DFT results

rev-vdW-DF2 gives gray arsenic a volume per atom of 22 Å^3/atom. Experimentally, As (R-3m) has a volume of 21.30 Å³/atom (4 K, diffraction).